Within DD-r2SCANH+SOC, Ba₂Ga₂TaNbO₁₀ (P-1, no. 2) (biaxial ε∥ = +1.2%, (001) plane) is found to have a calculated energy gap of 5.64 eV.
Within HSE06, CaAuCu (Imm2, no. 44) is found to have a calculated energy gap of 0.00 eV.
Fr₅CuO₂Te (P4/mmm, no. 123) was studied in HSE06, where its calculated energy gap equals 1.46 eV.
Within HISS+SOC, InGaAsSb (P4mm) (+1.5% biaxial strain in the (001) plane) is found to have a calculated energy gap of 0.00 eV.
InGa₂Al₂P₅ (I-4m2, no. 119) (constrained to the InGa₂Al₂As₅ lattice) was studied in revTPSS, where its calculated energy gap equals 1.15 eV.
orthorhombic tridymite (silica) (C222₁, no. 20) was studied in LDA, where its calculated energy gap equals 5.82 eV. Experimentally, SiO2 (quartz, P3121) has a band gap of 9.0 eV (approximate).
Within Hartree-Fock, GeSc₂Te₄ (R-3m, no. 166) ((0001)-plane biaxial strain: +1.5%, cell clamped out of plane) is found to have a calculated energy gap of 5.89 eV.
Within GW (G₀W₀@PBE), Li2O (Fm-3m) (+4.5% uniaxial strain along [111]) is found to have a calculated energy gap of 7.20 eV. Measurements on unstrained Li2O (Fm-3m) find an optical gap of 6.6 eV (optical absorption).
TiNbC₂ (R-3m, no. 166) was studied in MS2, where its calculated energy gap equals 0.00 eV.
In₃AlN₃Sb (Pmm2, no. 25) was studied in HSE06, where its calculated energy gap equals 0.00 eV.
Cs2SiCl5I (I4mm) was studied in HSE06, where its calculated energy gap equals 3.42 eV.
Within LDA, Cs₃PS₃ (R3m, no. 160) (uniaxial [1-100] strain of -1.5%) is found to have a calculated energy gap of 2.23 eV.